DFT results

| compound | symmetry | functional | result | measured |
|---|---|---|---|---|
| LiCe(CN2)2 | P21/m | DFT (r2SCAN) | calculated minimum direct energy gap 0.99 eV | - |
| Ba2ThRuO6 | No. 12 | hybrid DFT (HSE06) | calculated minimum direct energy gap 1.83 eV | - |
| Ca3SeS2 | No. 71 | hybrid DFT (HSE06) | calculated minimum direct energy gap 3.75 eV; calculated energy gap including spin-orbit interaction 3.12 eV | - |
| AgHg2PaI6 | No. 164 | r2SCAN+rVV10 | calculated minimum direct energy gap 1.22 eV; calculated energy gap including spin-orbit interaction 1.07 eV | - |
| TlPbCeBr6 | P-31c | hybrid DFT (HSE06) | calculated minimum direct energy gap 4.37 eV | - |
| InGeSbO6 | No. 102 | hybrid DFT (HSE06) | calculated minimum direct energy gap 2.64 eV; calculated energy gap including spin-orbit interaction 2.64 eV; calculated lowest direct energy gap with spin–orbit effects 2.64 eV | - |
| KCaBiF6 | No. 174 | DFT (r2SCAN) | calculated minimum direct energy gap 6.14 eV; calculated energy gap including spin-orbit interaction 4.78 eV | - |
| SrGa2I4 | No. 12 | hybrid DFT (HSE06) | calculated minimum direct energy gap 3.03 eV; calculated energy gap including spin-orbit interaction 2.93 eV; calculated lowest direct energy gap with spin–orbit effects 2.93 eV | - |
| Sc3CrO6 | No. 148 | hybrid DFT (HSE06) | calculated minimum direct energy gap 4.79 eV | - |
| BiMnSbO6 | No. 163 | hybrid DFT (HSE06) | calculated minimum direct energy gap 2.59 eV; calculated energy gap including spin-orbit interaction 2.27 eV | - |
| MgGeN2 | No. 122 | GW (G0W0 from r2SCAN) | calculated minimum direct energy gap 4.43 eV; Z(VBM) 0.78; quasi-particle pole strength at the conduction band bottom 0.82; calculated energy gap including spin-orbit interaction 4.43 eV; calculated lowest direct energy gap with spin–orbit effects 4.43 eV | MgGeN2 (Pna21): band gap = 4.28 eV (film, optical transmittance) |
| BaAg(SeO3)2 | C2/c | hybrid DFT (HSE06) | calculated minimum direct energy gap 1.49 eV | - |